Simulation summary

Calculations on MnPt5Ge [P4/mmm] with r2SCAN meta-GGA yield a Mn local moment of 4.10 Bohr magnetons and a Ge local moment of -0.04 Bohr magnetons. Calculations on the silver manganese gallium sulfide Ag2MnGaS4 [I-4] with r2SCAN meta-GGA yield a Mn local moment of 3.88 Bohr magnetons and a S local moment of -0.05 Bohr magnetons. With r2SCAN meta-GGA, we obtain for Sc5GeBi2 [Pnma] a Ge local moment of -0.05 Bohr magnetons. With r2SCAN meta-GGA, we obtain for the iron arsenide Fe8As [I4/mmm] an As local moment of -0.03 Bohr magnetons. With r²SCAN+rVV10, we obtain for intermetallic Y5GaBi2 [Pnma] a Ga local moment of -0.07 Bohr magnetons. With r2SCAN meta-GGA, we obtain for intermetallic La2MgAl2 [Cmmm] a La local moment of 0.04 Bohr magnetons. With r2SCAN meta-GGA, we obtain for the rubidium indium rhodium oxide Rb3In3RhO8 [R-3m] a Rh local moment of 0.57 Bohr magnetons. With r²SCAN+rVV10, we obtain for KAgPuSeS2 [P21/m] an Ag local moment of -0.04 Bohr magnetons, a Pu local moment of 4.16 Bohr magnetons and a Se local moment of -0.11 Bohr magnetons. Calculations on Fe6CoPd5 [Immm] with r2SCAN meta-GGA yield a Co local moment of 1.90 Bohr magnetons. With r2SCAN meta-GGA, we obtain for intermetallic Fe6CoPt [P4/mmm] a Co local moment of 1.98 Bohr magnetons and a Pt local moment of 0.58 Bohr magnetons. Calculations on intermetallic FeRhCu2 [I-4m2] with r2SCAN meta-GGA yield a Fe local moment of 3.28 Bohr magnetons and a Rh local moment of 0.62 Bohr magnetons. With r2SCAN meta-GGA, we obtain for CoPt3 [I4/mmm] a Co local moment of 2.23 Bohr magnetons. When CoPt3 (Pm-3m) is measured, the ordered moment is 1.64 μB (for Co, polarized neutron diffraction). Calculations on the cerium chromium sulfide CeCr4S8 [R-3m] with r2SCAN meta-GGA yield a Ce local moment of 0.40 Bohr magnetons. Calculations on Lu5Rh3 [P63/mcm] with r2SCAN meta-GGA yield a Rh local moment of 0.03 Bohr magnetons. Calculations on intermetallic NbV2Fe3 [P4/mmm] with r2SCAN meta-GGA yield a Nb local moment of -0.24 Bohr magnetons and a V local moment of -1.33 Bohr magnetons. With r2SCAN meta-GGA, we obtain for intermetallic La5Sc4In4 [I4/m] a Sc local moment of 0.50 Bohr magnetons and an In local moment of -0.05 Bohr magnetons. With r²SCAN+U, we obtain for K2FeCl2F2 [C2/m] a Fe local moment of 3.33 Bohr magnetons, a Cl local moment of 0.05 Bohr magnetons and a F local moment of 0.05 Bohr magnetons. With r2SCAN meta-GGA, we obtain for MnFeCo2Ir2Ga2 [P-4m2] a Mn local moment of 3.41 Bohr magnetons, a Fe local moment of 3.11 Bohr magnetons, a Co local moment of 1.50 Bohr magnetons and an Ir local moment of 0.23 Bohr magnetons. Calculations on the potassium ytterbium molybdenum oxide KYbMo2O8 [Pbcn] with r2SCAN meta-GGA yield an Yb local moment of 0.95 Bohr magnetons. Calculations on the rubidium lithium cerium bromide RbLi2CeBr6 [R-3] with r²SCAN+U yield a Ce local moment of 1.01 Bohr magnetons. With r2SCAN meta-GGA, we obtain for intermetallic V2FeCo [P4/mmm] a V local moment of 0.78 Bohr magnetons, a Fe local moment of -2.05 Bohr magnetons and a Co local moment of 1.45 Bohr magnetons. Calculations on ScZrNi10 [Pmmm] with r2SCAN meta-GGA yield a Sc local moment of -0.10 Bohr magnetons and a Zr local moment of -0.10 Bohr magnetons. With r2SCAN meta-GGA, we obtain for Pu2SeF4 [R-3m] a Pu local moment of 4.46 Bohr magnetons and a Se local moment of -0.05 Bohr magnetons. Calculations on the vanadium tungsten oxide VWO4 [Pna21] with r²SCAN+U yield a V local moment of 1.52 Bohr magnetons and a W local moment of 0.50 Bohr magnetons.